DFT results

We ran GGA-PBEsol on GaInN₂ (space group #166) and found that its average volume per atom is 11 Å³ per atom.

We ran MS2 on GaRh₃Y (space group #221) and found that its average volume per atom is 18 Å³ per atom.

When tetragonal WBaO₄ is calculated with GGA-PBEsol, the average volume per atom is 16 Å³ per atom.

We ran r2SCAN meta-GGA on ZrSiC₂ (space group #156) (-3% biaxial strain in the (0001) plane) and found that its average volume per atom is 13 Å³ per atom.

We ran GGA-PBEsol on AlInN₂ (space group #156) (+0.8% biaxial strain in the (0001) plane) and found that its average volume per atom is 13 Å³ per atom.

We ran r2SCAN meta-GGA on AlB₃N₄ (space group #215) and found that its average volume per atom is 7 Å³ per atom.

In the lab, OsS2 (Pa-3) shows a volume of 14.79 Å³/atom (diffraction). When pyrite-type OsS2 (space group Pa-3) is calculated with GGA-PBEsol, the average volume per atom is 15 Å³ per atom.

As measured, unstrained NiSi3P4 (I-42m) has a volume of 17.22 Å³/atom (diffraction). When NiSi3P4 (space group I-42m) (-3% biaxial strain in the (001) plane) is calculated with PET-OMat-S+D3(BJ) (machine-learned potential), the average volume per atom is 17 Å³ per atom.

When NiMoWTi (space group #216) is calculated with r2SCAN meta-GGA, the average volume per atom is 15 Å³ per atom.

In the lab, ZnGeP2 (I-42d) shows a volume of 20.05 Å³/atom (diffraction). When chalcopyrite ZnGeP2 (space group I-42d) is calculated with GGA-PBEsol, the average volume per atom is 20 Å³ per atom.

We ran PET-MAD-S 1.6 (machine-learned potential) on TiHfN₂ (space group #129) and found that its average volume per atom is 11 Å³ per atom.

In the lab, LuHg (Pm-3m) shows a volume of 23.46 Å³/atom (diffraction). When CsCl-type LuHg (space group Pm-3m) is calculated with PET-OMAD-S (machine-learned potential), the average volume per atom is 23 Å³ per atom.

In the lab, AlSb (F-43m) at ambient pressure shows a volume of 28.86 Å³/atom (diffraction). When AlSb (at 1 GPa) is calculated with PET-OMAD-S (machine-learned potential), the average volume per atom is 29 Å³ per atom.

In experiments on OsZr (Pm-3m), the volume is 17.37 Å³/atom (diffraction). We ran GGA-PBEsol on B2 OsZr and found that its average volume per atom is 17 Å³ per atom.

When Ta (Im-3m) is measured, the volume is 18.06 Å³/atom (diffraction). When body-centered cubic Ta is calculated with RPBE, the average volume per atom is 19 Å³ per atom.

Experiment gives LiF (Fm-3m) at ambient pressure a volume of 8.17 Å³/atom (diffraction). When LiF (at 12 GPa) is calculated with WC, the average volume per atom is 7 Å³ per atom.